Simulation summary

Ba2LaTaO6 (C2/m, monoclinic)
functional: r2SCAN meta-GGA
static ε_r: 38.5
measured: Ba(La0.5Ta0.5)O3 (alloy): static permittivity = 37 (ceramic, microwave)

TbNbO4 (C2/c)
functional: r2SCAN meta-GGA
static ε_r: 19.5

La2MgZrO6 (P2_1/c, monoclinic)
functional: r2SCAN meta-GGA
static ε_r: 27.7

AgRuF7 (P2_1/c, monoclinic)
functional: r2SCAN+rVV10 and HSE06
static ε_r: 6.1

CaY2RhO6 (P2_1/c, monoclinic)
functional: PBEsol+U
static ε_r: 22.7

rubidium copper trichloride (RbCuCl3) (C2/c, monoclinic)
functional: r2SCAN+rVV10 and HSE06
static ε_r: 7.1

MgZn2SeO6 (C2/c, monoclinic)
functional: r2SCAN meta-GGA
static ε_r: 11.6

Ca3P3N7 (P2/c, monoclinic)
functional: r2SCAN meta-GGA
static ε_r: 17.3

BaAu2SiSeS3 (P1, triclinic)
functional: r2SCAN and r2SCAN+rVV10
static ε_r: 11.8

CrO(PO4) (Pnma)
functional: r2SCAN+U and HSE06
static ε_r: 7.1

CuGe2P3 (Cc)
functional: r2SCAN meta-GGA
static ε_r: 17.2

YHfF7 (P21)
functional: r2SCAN meta-GGA
static ε_r: 7.4

Lu3Y13O24 (C2, monoclinic)
functional: r2SCAN meta-GGA
static ε_r: 12.8

rubidium zinc bromide (Rb2ZnBr4) (P2_1/c, monoclinic)
functional: r2SCAN and r2SCAN+rVV10
static ε_r: 6.2

BiSbF8 (P2_1/m, monoclinic)
functional: r2SCAN and r2SCAN+rVV10
static ε_r: 10.4

BaAlRuO6 (P312, trigonal)
functional: r2SCAN and HSE06
static ε_r: 14.5

MgAs4 (P4_12_12, tetragonal)
functional: r2SCAN meta-GGA
static ε_r: 14.5

strontium scandate (SrSc2O4) (Fd-3m, cubic)
functional: r2SCAN meta-GGA
static ε_r: 19.4

montroydite (mercury monoxide) (Pnma, orthorhombic)
functional: r2SCAN and r2SCAN+rVV10
static ε_r: 10.8
measured: static permittivity = 12.6 (298 K, red form, at 100 kHz)

Be2Sn2AsP3 (C2, monoclinic)
functional: r2SCAN meta-GGA
static ε_r: 12.1

ordered Sn0.5Ge0.5O2 (Cmmm, orthorhombic)
functional: r2SCAN meta-GGA
static ε_r: 12.5

2H delafossite copper aluminum dioxide
functional: r2SCAN meta-GGA
static ε_r: 9.1
measured: CuAlO2 (R-3m): static permittivity = 9.3 (single crystal, in the basal plane, infrared reflectance and fringe fit)

IrPTe (Pbca, orthorhombic)
functional: r2SCAN meta-GGA
static ε_r: 21.6

Au3SbS3 (R3c)
functional: r2SCAN meta-GGA
static ε_r: 12.3